Simulation summary

[GGA-PBEsol] (100) ThSi2-type USi₂ surface, 7.7 Å film: surface energy σ = 1.97 J/m^2
[r²SCAN] Ba4Ca5 (I4/mmm): electronic density of states near the Fermi level (within about 0.4 eV) = 1.452 states/eV per atom
[HSE] Mg3BN3 (P63/mmc), Mo substituting for Mg (4-fold site), 1 in 24 (remark: doubtful: differences from other cells or methods may come from unequal k-meshes, smearings or other settings): largest local magnetic moment (spin contribution) = 1.009 μ_B
[GGA-PBEsol] Pd₁₂Zr₃Sc (P4/mmm), neutral antisite zirconium on the palladium sublattice (site 1 of 5), 32-atom cell, from the pure elements: formation enthalpy = 2.39 eV
[HSE] Ga₄Li₄S₄Te₃Se (P1): calculated bandgap = 2.99 eV
[GGA-PBEsol] (112̄0) BiAgBa surface (P6̄m2), 7.3 Å film: surface energy σ = 0.67 J/m^2
[r²SCAN] (110) Ti₃Hf₂CN₄ surface (I4mm), 8.7 Å film: surface energy σ = 1.49 J/m^2
[LDA] (112̄0) Sc₂MgO surface (R3m), 8.0 Å film: electronic density of states near the Fermi level (within about 0.2 eV) = 0.960 states/eV per atom
[r²SCAN] (100) InP surface (P4₂/mnm), 17.9 Å film: surface energy σ = 0.47 J/m^2; vs lab value: InP (F-43m): surface energy = 0.86 J/m² (single crystal, (110) face, indentation bend fracture)
[GGA-PBEsol] FeY₆Sb₂ (P6̄2m), tin atom occupying an antimony lattice site, 25% Sn: electronic density of states near the Fermi level (within about 0.4 eV) = 1.062 states/eV per atom, spin polarisation near the Fermi level = 4.75 %, total magnetic moment per cell = 0.292 μ_B, largest local magnetic moment (spin contribution) = 1.261 μ_B
[r²SCAN+rVV10] NpO₂F₂ (R3̄m), 2D sheet, 2 layers: net spin moment = 0.20 μB/atom
[LDA] (100) InK₃Br₄ surface (I4/mmm), 16.3 Å film: ionization potential (IP) = 4.98 eV
[HSEsol] Zr2Mo3Ge4 (P21/c), (100) surface, 12.8 Å film: work function = 4.54 eV
[GGA-PBEsol] Al₃AuRu₂, (110) surface slab, about 11 Å thick (on the ordered crystal's own axes), with In for the outermost Al: average nearest-neighbor distance ⟨d_NN⟩ = 2.556 Å, thickness excluding van der Waals radii = 9.715 Å, distance from a substituent to the closest unsubstituted atom of the slab = 2.647 Å
[GGA-PBEsol] BiIrY (P6̄2m): compression modulus = 119 GPa
[r²SCAN] Al₅InSc₂N₈ (Pm): cell parameter a = 5.087 Å, b = 3.251 Å, lattice parameter c = 11.48 Å
[rev-vdW-DF2] SnTi₄PN₂ (P6̄m2): electronic density of states near the Fermi level (within about 0.2 eV) = 0.549 states/eV per atom
[rVV10] YPSe₄ (P1̄): G_Hill = 11.25 GPa, Young's modulus (Voigt–Reuss–Hill average) = 29.05 GPa, Poisson's ratio ν_H in the Hill approximation = 0.291
[LDA] Ag4Cu (P4/mmm), (110) surface, 8.0 Å film: calculated bandgap = 0.00 eV
[MACE-MPA-0 (machine-learned potential)] (101̄0) MnY₆As₂ surface (P6̄2m), 13.5 Å film: surface energy σ = 0.75 J/m^2
[HISS+SOC] (010) MoTa surface (C2/m), 6.8 Å film (remark: doubtful: it includes the strain energy of another functional's geometry): surface energy σ = 3.32 J/m^2
[rMS-RPBEl] L12 TiAl3 (Pm-3m): electronic density of states near the Fermi level (within about 0.4 eV) = 0.529 states/eV per atom
[HSE] Mo₂WNbTe₈ (P6̄m2), selenium atom occupying a tellurium lattice site (site 1 of 4), 1 in 32 (remark: doubtful: the cells may differ in a second way, such as a distortion that only some of them made, so their differences needn't come from the stated change): electronic density of states near the Fermi level (within about 0.4 eV) = 0.245 states/eV per atom
[r²SCAN] RuTaBa₂O₆ (Cmmm), chlorine atom occupying an oxygen lattice site (next to 2 Ru), 1 in 18: ΔE_sub = 2.09 eV
[r²SCAN] Sc₃Sb₂Te, (010) surface slab, about 12 Å thick ({110} on the underlying cubic axes), with Nb for the outermost Sb: work function = 3.54 eV
[r²SCAN-L] WAs₂ (C2/m), bromine atom occupying an arsenic lattice site (6-fold site), 1 in 24 (remark: doubtful: it includes the strain energy of another functional's geometry): ΔE_sub = 1.85 eV
[GGA-PBEsol] Sn₃Cu₄Au (Pmm2), silver atom occupying a gold lattice site, 1 in 4: electronic density of states near the Fermi level (within about 0.4 eV) = 0.403 states/eV per atom
[DD-r²SCANH] alpha-cristobalite GeO2 (P41212), Br substituting for O, 1 in 16 (remark: doubtful): calculated maximum gap around the Fermi energy = 3.606 eV; vs lab value: undoped GeO2 (rutile, P42/mnm): band gap = 4.68 eV (10 K, optical absorption)
[SCAN+rVV10] ScLiC₂O₆ (R3̄), germanium atom occupying a carbon lattice site, 1 in 8 (remark: doubtful: it includes the strain energy of another functional's geometry): ΔE_sub = 1.06 eV
[r²SCAN] In₂Au₂Co (P3m1), gallium atom occupying a gold lattice site (11-fold site), 1 in 12 (remark: doubtful): electronic density of states near the Fermi level (within about 0.4 eV) = 0.419 states/eV per atom, spin polarisation near the Fermi level = -40.01 %, total magnetic moment per cell = 9.424 μ_B
[LDA] PtPdSi2 (P21/m), (010) surface, 7.1 Å film: electronic density of states near the Fermi level (within about 0.2 eV) = 0.361 states/eV per atom
[r²SCAN+rVV10] TaWS4 (R3m): electronic density of states near the Fermi level (within about 0.4 eV) = 0.332 states/eV per atom